Computed values

formula	space group	theory	remark	result	expt.
intermetallic VMo2	I4/mmm, No. 139	DFT-HSE06	without LO-TO splitting	highest phonon wavenumber at q = 0 (without LO–TO splitting) 323 cm⁻¹	-
intermetallic ScPt2Ga	P63/mmc, No. 194	DFT-PBEsol	-	C33 246.4 GPa; C44 49.46 GPa; Poisson's ratio (Hill) 0.365; speed of sound (longitudinal, polycrystalline) 4.324 km s⁻¹; polycrystalline shear wave velocity 1.992 km s⁻¹; Debye characteristic temperature from elastic data 260.9 K	-
TiFe2Ga	Fm-3m	DFT-r2SCAN	doubtful	min. optical phonon freq. at Γ (imag. as negative) 116.8 cm⁻¹	-
intermetallic Ti3TaZn2	P-3m1, No. 164	PET-MAD-S 1.6 (machine-learned potential)	-	formation energy from the elements -0.12 eV per atom	-
CsScCdCl6 (cesium scandium cadmium chloride)	P312, No. 149	DFT-HSE06	-	min. optical phonon freq. at Γ (imag. as negative) 43.80 cm⁻¹	-
Zn2Si (zinc silicide)	R-3m, No. 166	DFT-HSE06	-	cell volume per atom 16.7 Å³ per atom	-
intermetallic ScPd2Au	P4/mmm, No. 123	DFT (LDA)	-	formation energy from the elements -0.90 eV per atom	-
ScPd2Zn	P4/mmm	DFT-r2SCAN	-	resistivity–mean free path product in the basal plane 18.55 10⁻¹⁶ Ω m²; c-axis resistivity–mean free path product 7.264 10⁻¹⁶ Ω m²	-
intermetallic Pt4Cu	I4/m, No. 87	DFT-PBEsol	without LO-TO splitting	highest phonon wavenumber at q = 0 (without LO–TO splitting) 188 cm⁻¹	-
ZnSnAs2 (zinc tin arsenide)	P-4m2, No. 115	DFT-PBEsol	-	cell volume per atom 25.0 Å³ per atom	ZnSnAs2 (I-42d): volume = 25.04 Å³/atom (diffraction)
intermetallic NbCo4Ag	F-43m, No. 216	DFT-PBEsol	-	bulk modulus B0 213 GPa	-
intermetallic Y2ZnAl	Amm2, No. 38	vdW-DF-cx	-	electronic density of states near the Fermi level (within about 0.2 eV) 1.091 states/eV per atom; Fermi velocity averaged over the Fermi surface 2.418 10⁵ m/s	-